Q: What does SevenNet-0 (machine-learned potential) give for Ge2InSbTe5 [P-3m1] (P-3m1 order with 33% unlike pairs) (remark: doubtful: it includes the strain energy of another functional's geometry)?
A: The formation energy is -0.18 eV per atom.

Task: estimate the PBEsol result for RuCoSi4 [R-3m].
Answer: volume 13.6 Å³ per atom

Q: What does PET-OMAD-S+D3(BJ) (machine-learned potential) give for SnPtS4 [P-3m1, #164] ((0001) in-plane biaxial strain of -1%) (remark: doubtful: it relaxed to a cell whose proportions differ from the given one's by over 8%)?
A: The energy relative to the unstrained cell is 1.810 meV/atom and the mean in-plane stress, positive in tension is -1.562 GPa.

Q: What does LDA give for ordered Ta0.5Nb0.5Bi [Imm2, #44] (remark: without LO-TO splitting)?
A: The highest zone-center phonon is 217 cm⁻¹.

Task: estimate the WC result for SiO2 [I-4m2, #119] ((100) in-plane biaxial strain of -0.75%).
Answer: hole mass (harmonic mean over directions) 1.931 m_e

Task: estimate the GFN1-xTB (tight binding) result for ordered W0.25Mo0.75S2 [Cm, #8] (ε_[001] = +1%, uniaxial) (remark: doubtful: it relaxed to a cell whose proportions differ from the given one's by over 8%).
Answer: volume 17.5 Å³ per atom

Q: What does PBEsol give for ordered InAl0.5Ga0.5O3 [Cm, #8] ((001) in-plane biaxial strain of +0.8%)?
A: The lattice constant a is 12.18 Å, the lattice constant b is 3.194 Å, the lattice constant c is 5.967 Å, the density is 6.097 g/cm³, the mean distance to the nearest neighbour is 1.928 Å and the shortest distance from Ga to its first shell of neighbours is 1.837 Å.

Task: estimate the r2SCAN+rVV10 result for CuAl5 [R-3c, #167] (remark: doubtful).
Answer: density of states within about 0.4 eV of the Fermi level 0.418 states/eV per atom

Q: What does PBEsol give for NbSe2F [Amm2, #38]?
A: The formation energy is -1.09 eV per atom.

Task: estimate the PBEsol result for Sr3Zr2RuO9 [P4/mmm, #123].
Answer: formation energy -2.82 eV per atom

Task: estimate the PBEsol result for TaNbO5 [P2/m, #10].
Answer: shortest distance from Ta to its first shell of neighbours 1.816 Å and longest distance from Ta to its first shell of neighbours 2.053 Å

Q: What does LAK give for GeZrO3 [Pm-3m, #221]?
A: The volume is 14.3 Å³ per atom.

Q: What does PBE give for ordered Mg0.375Cd0.125Zn0.5Se [Pm, #6]?
A: The density is 4.370 g/cm³, the mean distance to the nearest neighbour is 2.522 Å, the lattice constant a is 7.211 Å, the lattice constant b is 4.161 Å, the lattice constant c is 13.66 Å and the β of the conventional cell is 90.18 °.

Experiment gives unstrained Pb2FeTaO6 (alloy, R3m) an ordered moment of 3.08 μB (for Fe, 10 K, neutron powder diffraction).
Q: What does r²SCAN give for Pb2FeTaO6 [P4/mmm, #123] ([110], [001] shear strain component = +5.4%) (remark: not the ground state)?
A: The density of states within about 0.2 eV of the Fermi level is 0.101 states/eV per atom, the spin polarisation near the Fermi level is -56.50 % and the largest spin moment on one atom is 4.025 μB.

Q: What does CHGNet 0.3.0 (machine-learned potential) give for Sc3GaO6 [R3, #146]?
A: The volume is 12.2 Å³ per atom.

Task: estimate the WC result for Tl3ClBr2 [P-6m2, #187] ((0001) in-plane biaxial strain of -1.2%).
Answer: theoretical band gap 2.04 eV

Q: What does PBE give for Ti4CN3 [Cmmm, #65] (ε_[001] = +3.6%, uniaxial)?
A: The density of states within about 0.2 eV of the Fermi level is 0.395 states/eV per atom, the energy relative to the unstrained cell is 16.83 meV/atom and the uniaxial stress, positive in tension is 15.16 GPa.

Task: estimate the r2SCAN+rVV10 result for Pb2BiNbO6 [Pmm2, #25] (under an applied pressure of 4 GPa).
Answer: volume 15.6 Å³ per atom

Q: What does PET-OMAD-S (machine-learned potential) give for CdPt2 [Fd-3m, #227]?
A: The longitudinal speed of sound in a polycrystal is 3.895 km/s, the transverse speed of sound in a polycrystal is 1.703 km/s and the elastic Debye temperature is 222.0 K.

Task: estimate the LDA result for SrLa2HfO6 [P21/c, #14] ([001], [010] shear strain component = +2.4%).
Answer: energy relative to the unstrained cell 1.736 meV/atom and shear stress 1.587 GPa

Q: What does PBEsol give for VNbSe4 [Cmmm]?
A: The density is 6.013 g/cm³, the mean distance to the nearest neighbour is 2.456 Å, the lattice constant a is 8.668 Å, the lattice constant b is 8.734 Å, the lattice constant c is 3.354 Å and the mean distance from the Se site to its 3 nearest neighbours is 2.492 Å.

Task: estimate the PW91 result for L11 NiCu [R-3m].
Answer: magnetic moment 0.00 μB per atom

Q: What does PBEsol give for TiVO4 [P21/m, #11]?
A: The volume is 15.9 Å³ per atom.

Task: estimate the RPBE result for Ti5CN4 [R-3m, #166].
Answer: volume 9.9 Å³ per atom